* orthorhombic LaScSi3 in Cmcm, (101) face: r2SCAN+rVV10 surface energy 1.09 J/m2
* cubic Y3Al in Pm-3m, (100) face: RPBE adsorption energy of N by RPBE -3.11 eV
* Co3Ni5 in P2/m, (012) surface: r²SCAN (remark: on (012), next to Co and Ni) energy of CH4's fragments side by side in r2SCAN 0.01 eV
* tetragonal NaSmTiO4 in P4/nmm: HSE (remark: 4f levels left out) theoretical least direct gap 4.29 eV, theoretical band gap with spin-orbit coupling 4.28 eV
* monoclinic Y5Mo2O12 in C2: r2SCAN+U formation energy -3.35 eV/atom
* orthorhombic NaTa3O8 in Ibam: r²SCAN volume 11.0 Å³/atom [experiment: volume = 11.05 Å³/atom (diffraction)]
* hexagonal InZr4N3 in P63/mmc, point defect P_i: GGA-PBEsol binding energy of one added P atom -2.20 eV, volume that one added P atom takes up 14.8 Å³, change of the cell's net moment with one P atom added 0.00 μB
* orthorhombic Ba3Ti3O8 in Cmmm, point defect V_O^×: r²SCAN change of the net moment by a vacancy 1.89 μB
* rhombohedral Rh3TlSnS2 in R-3m: r2SCAN+rVV10 volume 17.9 Å³/atom
* orthorhombic Ba2Pd in Pnma, (010) face: r²SCAN surface energy 0.38 J/m2
* cubic LiMgPdGa in F-43m: r2SCAN+rVV10 magnetic moment 0.00 μB/atom
* Hf6NiBi2 in P-62m, (10-10) surface, no spin: r²SCAN work function 4.04 eV
* ZrRhGe in Pnma: r²SCAN density 8.84 g/cm³, energy above competing phases -91 meV/atom, cohesive energy 6.01 eV/atom, states at Fermi level 0.62 per eV per atom
* triclinic Pd13S2 in P-1, (001) face: the study of adsorption in BEEF-vdW (on RPBE's structures) spread of the adsorption energy of H over BEEF-vdW's ensemble 0.09 eV, spread of the adsorption energy of S over BEEF-vdW's ensemble 0.20 eV, spread of the adsorption energy of H less that of S over BEEF-vdW's ensemble 0.16 eV
* monoclinic La5Ni2Cu5 in C2/m: r²SCAN density 7.00 g/cm³, energy above competing phases 46 meV/atom, cohesive energy 4.20 eV/atom, states at Fermi level 0.76 per eV per atom
* tetragonal LaRuSiN in P4/nmm: r²SCAN density 7.04 g/cm³, energy above competing phases -43 meV/atom, cohesive energy 6.14 eV/atom, states at Fermi level 0.22 per eV per atom
* cubic Rb3U4O12 in Im-3m: r²SCAN density 7.38 g/cm³, energy above competing phases 30 meV/atom, cohesive energy 6.24 eV/atom, states at Fermi level 0.94 per eV per atom
* tetragonal Mg2GeSiN4 in I-4: r²SCAN density 3.83 g/cm³, energy above competing phases 32 meV/atom, cohesive energy 4.91 eV/atom
* triclinic BiInS2 in P-1: r²SCAN density 5.86 g/cm³, energy above competing phases 125 meV/atom, cohesive energy 3.09 eV/atom
* Cu9Ag in Pmmm: r²SCAN density 9.36 g/cm³, energy above competing phases 42 meV/atom, cohesive energy 3.75 eV/atom, states at Fermi level 0.28 per eV per atom
* tetragonal Mn4Ge in I4/m: r²SCAN largest atomic moment 3.56 μB, magnetisation 0.00 T, size of the spin polarisation at Fermi level 0.00 %, lead of parallel spins over the best other order -187.8 meV per magnetic atom
* CsIrO4 in I41/a: harmonic phonons (r2SCAN, with PBEsol+U's Born charges) lowest optical phonon at Γ (negative if imaginary) by r2SCAN 27 cm⁻¹, highest phonon at Γ without the LO shift by r2SCAN 901 cm⁻¹, lowest phonon among the waves that double the cell (negative if imaginary) by r2SCAN 11 cm⁻¹, most imaginary phonon (negative, or 0 if there is none) by r2SCAN 0 cm⁻¹, top of the phonon spectrum by r2SCAN 901 cm⁻¹, mean phonon frequency by r2SCAN 278 cm⁻¹
* trigonal V5Ge in P-3c1: r²SCAN mean surface energy of the equilibrium shape 2.54 J/m², share of the equilibrium shape on its main form of face 38 %, flatness of the equilibrium shape 1, elongation of the equilibrium shape 1.1, sphericity of the equilibrium shape 0.96, formation energy of a 5 nm particle -0.015 eV per atom
* MoCoAs in Pnma: r²SCAN formation energy -0.12 eV/atom